Computed values

TaNbN2 (space group P321) was studied in PBEsol, where its volume per atom equals 11.2 Å^3/atom.

ordered Ba₀.₅Ca₀.₅ZrO₃ (space group Amm2) was studied in LDA (remark: doubtful: it includes the strain energy of another functional's geometry), where its ΔHf equals -3.60 eV atom⁻¹.

Within r2SCAN, NaAgO (space group P4̄2m) (2:2 superlattice) is found to have a ΔHf of -0.72 eV atom⁻¹.

Within PBEsol, AlAg (space group P4/nmm) is found to have a DOS near EF (about ±0.4 eV) of 0.248 states/eV per atom.

Within MS2, a sheet of NiClBr (two layers, turned 180°, Cl over Cl) (remark: doubtful) is found to have a CBM depth below vacuum of 4.34 eV.

matlockite-type BaFBr (space group P4/nmm) was studied in PBEsol, where its density equals 5.355 g cm⁻³, its mean nearest-neighbour distance equals 2.882 Å, its cell length a equals 4.455 Å, its c lattice constant equals 7.381 Å and its average bond length from Br to its 9 closest atoms equals 3.390 Å. Experimentally, it has a density of 4.96 g/cm³ (tetragonal) and a = 4.503, c = 7.435 Å (PbFCl type).

In2Al2As2BiSb (space group Pmm2) (2 + 2 superlattice) was studied in PBEsol, where its volume per atom equals 29.0 Å^3/atom.

In2AlGaP4 (space group P-4m2) (2 + 2 superlattice) was studied in HSE06@PBE, where its computed bandgap equals 2.12 eV. Experiment gives Al0.25Ga0.25In0.5P (alloy, F-43m) a band gap of 2.25 eV (disordered alloy, at direct-indirect crossover composition).

ordered NaSbS₁.₅Te₀.₅ (space group Cm) was studied in LDA, where its hole effective mass (harmonic mean over directions) equals 0.518 m0.

A freestanding sheet of HfSe₂ (bilayer, parallel stacking, Se over Se) was studied in revTPSS, where its CBM depth below vacuum equals 5.12 eV.

Ga3AlP2SbAs (space group Cm) (1 + 1 superlattice) was studied in PBEsol, where its computed bandgap equals 0.40 eV.

Within LDA, Cu2AlInO4 (space group P3m1) (2 + 2 superlattice) is found to have a net magnetic moment μ of 0.00 μ_B/atom.

ordered CoPdGe₀.₅Si₁.₅ (space group Pm) was studied in SevenNet-0 (machine-learned potential), where its G_Hill equals 45.51 GPa, its Young's modulus (Voigt–Reuss–Hill average) equals 125.3 GPa and its highest phonon frequency at q = 0 for the cell used in the calculation equals 394.7 cm-1.

Within rev-vdW-DF2, a freestanding sheet of WTe₂ (bilayer, 180° twist, Te on top of Te) is found to have a CBM depth below vacuum of 3.79 eV.

ordered Cd₀.₅Zn₀.₅S₀.₅Se₀.₅ (space group R3m) was studied in PBE, where its computed bandgap equals 0.58 eV. Experimentally, Cd0.5Zn0.5S0.5Se0.5 (wurtzite, P63mc) has a band gap of 2.43 eV (film, 300 K, optical transmission).

Within PBEsol, KLaHf₂O₆ (space group Pmm2) is found to have a computed bandgap of 3.51 eV.

Li₄BaNaSi₂ (space group P2₁/m) (2:2 superlattice) was studied in PBE, where its volume per atom equals 23.1 Å^3/atom.

CoNiSi2 (space group Pmm2) was studied in WC, where its DOS near EF (about ±0.4 eV) equals 0.399 states/eV per atom, its spin polarization near the Fermi level equals -15.17 % and its largest local magnetic moment (spin contribution) equals 0.285 Bohr magnetons.

ordered Mo₀.₅W₀.₅B₄ (space group Pmmm) (1:1 superlattice) was studied in PBEsol, where its ΔHf equals -0.19 eV atom⁻¹.

Within PET-OMAD-S (machine-learned potential), ordered Na₀.₅Li₀.₅Te (space group P3m1) is found to have a ΔHf of -0.66 eV atom⁻¹.

Within r2SCAN+rVV10, a freestanding sheet of GeBiSbTe₄ (2L, parallel, top-layer Te over bottom-layer Ge) (remark: doubtful) is found to have an E_vac − E_VBM of 5.37 eV.

ordered Zr₀.₅Ti₀.₅ClF (space group P6̄m2) (1:1 superlattice) was studied in LDA, where its DOS near EF (about ±0.4 eV) equals 0.810 states/eV per atom, its spin polarization near the Fermi level equals 26.26 % and its largest local magnetic moment (spin contribution) equals 0.695 Bohr magnetons.

ordered Zr₀.₅Ti₀.₅Ge (space group Pmn2₁) was studied in PW91, where its DOS near EF (about ±0.4 eV) equals 0.417 states/eV per atom.

Within HSE06@PBE, a freestanding sheet of BiSbTe₃ (180°-twisted bilayer, Te-on-Bi stacking) is found to have a computed minimum direct band gap of 0.816 eV.